Simulation summary

With HISS, we obtain for CsK2RhO2 (I4/mmm) a theoretical widest gap near the Fermi level of 2.942 eV, a theoretical gap between filled and empty levels of 2.942 eV and a largest spin moment on one atom of 1.311 μB.
With HSE06, we obtain for O-site Se (Se_O) in BaSr2GaO4F (I4/mcm) (1 in 16) a theoretical widest gap near the Fermi level of 4.838 eV and a theoretical gap between filled and empty levels of 4.838 eV.
Calculations on Ga2S2Te (I4_1md) with WC yield a theoretical widest gap near the Fermi level of 2.035 eV and a theoretical gap between filled and empty levels of 2.035 eV.
Calculations on W8SiSe15 (P3m1) with HSE06 yield a theoretical widest gap near the Fermi level of 0.563 eV and a theoretical gap between filled and empty levels of 0.563 eV.
With rMS-RPBEl, we obtain for the neutral Ga vacancy (V_Ga) (site 4 of 4) in Ga2AlP2As (Pmm2) (24-atom cell) (remark: doubtful: the moment doesn't fit the electron count, so bands are partly filled on this k-mesh) a theoretical widest gap near the Fermi level of 1.042 eV and a theoretical gap between filled and empty levels of 0.000 eV.
Calculations on Si-site Mn (Mn_Si) in thortveitite (Sc2Si2O7) (C2/m) (1 in 6) with GW (G0W0@r2SCAN) yield a theoretical widest gap near the Fermi level of 3.210 eV and a theoretical gap between filled and empty levels of 3.210 eV.
With HSE06, we obtain for Si-site Cr (Cr_Si) in β-K2SO4-type Ba2SiO4 (1 in 4) a theoretical widest gap near the Fermi level of 3.710 eV, a theoretical gap between filled and empty levels of 3.710 eV, a net spin moment of the cell of 2 μB and a largest spin moment on one atom of 1.589 μB.
Calculations on Si-site Cd (Cd_Si) (site 1 of 3) in BaSi2 (Pnma) (1 in 16) with OFR2 yield a theoretical widest gap near the Fermi level of 0.259 eV and a theoretical gap between filled and empty levels of 0.259 eV. In the lab, undoped BaSi2 (orthorhombic BaSi2 type, Pnma) shows a band gap of 1.3 eV (300 K, indirect).
With PBEsol, we obtain for a neutral Se vacancy (site 3 of 4) in SnGeSi2Se8 (C2) (48-atom cell) a theoretical widest gap near the Fermi level of 1.305 eV and a theoretical gap between filled and empty levels of 1.305 eV.
Calculations on Na2HSI (P2_1/m) with HSE06 yield a theoretical widest gap near the Fermi level of 4.486 eV and a theoretical gap between filled and empty levels of 4.486 eV.
With LDA, we obtain for Li3TaSSe3 (R3m) a theoretical widest gap near the Fermi level of 2.666 eV and a theoretical gap between filled and empty levels of 2.666 eV.
Calculations on cubic perovskite BaZrO3 with GW (G0W0@HSE06) yield a theoretical widest gap near the Fermi level of 4.913 eV and a theoretical gap between filled and empty levels of 4.913 eV. In the lab, it shows a band gap of 4.8 eV (cubic perovskite, powder, UV-visible spectroscopy).